* monoclinic SbAl5P3As3 (Cm): GGA-PBE volume 22.8 Å^3/atom
* beta-copper pyrophosphate, +1% biaxial strain parallel to (100): CHGNet 0.3.0 (machine-learned potential) (remark: not the ground state) volume 11.8 Å^3/atom; vs observed: unstrained Cu2P2O7 (C2/m): volume 10.91 Å³/atom (diffraction)
* cubic titanium orthosilicate (TiSiO4) (F-43m), pressure: 2 GPa: rigid-ion Morse (force field) volume 19.7 Å^3/atom
* tetragonal tin zirconium titanium oxide (Sn2ZrTiO6) (P4mm), pressure: 4 GPa: GGA-PBE volume 13.5 Å^3/atom
* Mg2CdIn2SiO8 (Cm), +1.6% biaxial strain in the (001) plane: GGA-PBE volume 12.5 Å^3/atom
* PbSnO3 (Amm2): GGA-PBEsol volume 13.7 Å^3/atom; vs observed: PbSnO3 (Fd-3m): volume 15.39 Å³/atom (diffraction)
* rhombohedral ordered Sn0.25Si0.25Ge0.5 (R3m), +2% biaxial strain parallel to (0001): LDA volume 24.5 Å^3/atom
* orthorhombic ordered PbS0.5Se0.5 (Pmm2): PET-OMAD-S (machine-learned potential) volume 27.1 Å^3/atom